C-type thulia by r²SCAN → shear modulus 75 GPa, Young's modulus 196 GPa; vs experiment: shear modulus 69.39 GPa (sonic resonance), Young's modulus 185 GPa (polycrystal, compiled measured moduli)
Sr3Cd2As2S2 in R-3m by r2SCAN+rVV10 → volume 26.3 Å³/atom
ordered Sn0.1Si0.9(210) surface in I-4 by r²SCAN → surface energy 1.53 J/m2
A15 Mo3Sn by r²SCAN → density 10.20 g/cm³, energy above competing phases 55 meV/atom, cohesive energy 4.96 eV/atom, states at Fermi level 0.56 per eV per atom
Cd2Fe3RhO8 in R-3m by r2SCAN+U → density 6.19 g/cm³, energy above competing phases 9 meV/atom
γ-ferrous orthosilicate by r2SCAN+U → volume 10.0 Å³/atom; vs experiment: volume 9.98 Å³/atom (293 K, diffraction)
samarium triiodide (SmI3) in Cmcm by r2SCAN+rVV10 (remark: 4f levels left out) → calculated band gap 2.04 eV
Ba2Gd5Sb3Te4(01-18) surface in R-3m by r²SCAN → work function 3.09 eV
Ba2Zr2TiO8(001) surface in Cm by r²SCAN → surface energy 1.06 J/m2
Ta10As3Se2 in Cmme by r²SCAN → shear modulus 63 GPa, Young's modulus 147 GPa
IrSbO3 in R-3 by r2SCAN+rVV10 → energy of formation -0.92 eV/atom
Fe3Co8Ni12B6 in Fm-3m by r²SCAN → net moment 0.80 μB/atom
YCu3Al4O12 in Im-3 by r²SCAN → density 5.36 g/cm³, energy above competing phases 2 meV/atom, cohesive energy 5.61 eV/atom
hafnium(IV) nitride (Hf3N4) in I-43d by HSE06 → energy of formation -1.51 eV/atom
Na3Ga3SiSe8 in P-1 by r2SCAN+rVV10 → density 4.07 g/cm³, energy above competing phases 12 meV/atom, cohesive energy 3.50 eV/atom
MoTe2O7 in Pmn21 by r2SCAN+rVV10 → lowest optical vibration at Γ 39 cm⁻¹, highest vibration at Γ, with the longitudinal shift 945 cm⁻¹